First-principles data

Crystal	Space group	Case	observed	Theory	Remark	Result
3R-calcium disilicide	-	relaxed from R-3m polymorph 1	CaSi2 (6-layer polytype, R-3m): formation enthalpy = -113.4 kJ/mol, or -0.3918 eV/atom (powder, 298 K, Knudsen effusion mass spectrometry and microbalance)	LDA	-	formation enthalpy -0.48 eV/atom
columbite-type tin(IV) oxide	-	-	SnO2 (P42/mnm): volume = 11.91 Å³/atom (diffraction)	rigid-ion Morse (force field)	-	V/N 11.8 A^3/atom
W4CoNi	R-3m	-	-	PET-OMat-S (machine-learned potential)	-	elastic tensor component C11 297.8 GPa; elastic tensor component C12 246.9 GPa; elastic tensor component C13 189.9 GPa; elastic tensor component C33 261.1 GPa; elastic tensor component C44 5.62 GPa
SbFeCTe	Pmn21	-	-	GGA-PBEsol	-	formation enthalpy 0.71 eV/atom
ordered In₀.₇₅Ga₀.₂₅P	R3m	-	In0.75Ga0.25P (P63mc): band gap = 1.6 eV (nanostructure, 10 K, photoluminescence assigned to band-to-band emission)	HSE06+D3(BJ)-ATM	-	calculated minimum vertical band gap 1.372 eV
GeBiSbS₄	I-4m2	-	-	GGA-PBE	-	formation enthalpy -0.18 eV/atom
B₄N₃P	P3m1	-	-	LDA	-	electronic density of states near the Fermi level (within about 0.2 eV) 0.070 states/eV per atom
Sr2HfZrO6	P4/mmm	on the lattice of Ba2HfZrO6	-	HSE06@PBE	-	calculated minimum vertical band gap 5.653 eV
NbSiC₂	P3m1	-	-	GGA-PBEsol	-	electronic density of states near the Fermi level (within about 0.4 eV) 0.220 states/eV per atom
alpha-caesium tin iodide	-	under uniaxial strain of +2% in the [001] direction, other dimensions fixed	-	GGA-PBEsol	-	uniaxial stress (tension positive) 0.803 GPa
MgCdZn4O6	Cm	-	-	r²SCAN	-	effective mass of electrons 0.19 m0
KNa2SbI6	P4/m	-	-	PET-MAD-S 1.6 (machine-learned potential)	-	V/N 45.2 A^3/atom
Hf5NbN6	C2/m	+1.5% biaxial strain in the (001) plane	-	PET-OMat-S (machine-learned potential)	-	V/N 11.8 A^3/atom
ReWTe₄	P-6m2	at 1.5 gigapascals	-	rev-vdW-DF2	-	lattice constant a 3.562 Å; c lattice constant 13.49 Å; crystallographic density Dx 9.864 g cm⁻³; mean NN distance 2.713 Å; minimum distance from W to its nearest neighbors 2.738 Å; maximum first-shell bond length around tungsten 2.738 Å
ordered Si₀.₅Ge₀.₅	P3m1	at 4 gigapascals	-	GGA-PBE	-	lattice constant a 3.899 Å; c lattice constant 12.79 Å; crystallographic density Dx 3.974 g cm⁻³; mean NN distance 2.371 Å
GaIn₃TeSe₃	P3m1	-	-	r²SCAN	-	hole effective mass (harmonic mean over directions) 0.190 m0
ZnCdC₄N₄S₄	I-4	-	-	GGA-PBEsol	-	effective mass of electrons 2.48 m0
MoV₂NbS₆	R3	-	-	BLYP	doubtful: it relaxed to a cell whose proportions differ from the given one's by over 8%	magnetic moment 0.26 Bohr magnetons per atom
AlGa₃N₂P₂	P3m1	under biaxial strain of -1% in the (11-20) plane	-	GGA-PBEsol	-	out-of-plane strain normal to (11-20) 0.852 %
Ca₄CI₄	I4/mmm	-	-	PET-MAD-S 1.6+D3(BJ) (machine-learned potential)	-	modulus of rigidity (Hill average) 22.84 GPa; Young's modulus (Voigt–Reuss–Hill average) 57.42 GPa; elastic tensor component C11 60.46 GPa; elastic tensor component C12 26.17 GPa; elastic tensor component C13 29.70 GPa; elastic tensor component C33 62.81 GPa
ordered Ru₂Sb₀.₅P₀.₅	P4mm	-	-	rev-vdW-DF2	doubtful: it includes the strain energy of another functional's geometry	formation enthalpy 0.05 eV/atom
ReSSe	P-3m1	in the WSSe lattice	-	PBE+D3(BJ)	-	mean NN distance 2.435 Å; mean bond length between the Re site and its 6 nearest neighbours 2.471 Å
CdBeSi₂P₄	I-4	at 8 gigapascals	-	HSE06@PBE	-	calculated minimum vertical band gap 1.940 eV
SnZn₄SiO₈	F-43m	[110], [001] shear strain component = +3.6%	-	GGA-PBEsol	-	energy difference ΔE with respect to the unstrained lattice 2.784 meV atom⁻¹; shear stress component 2.335 GPa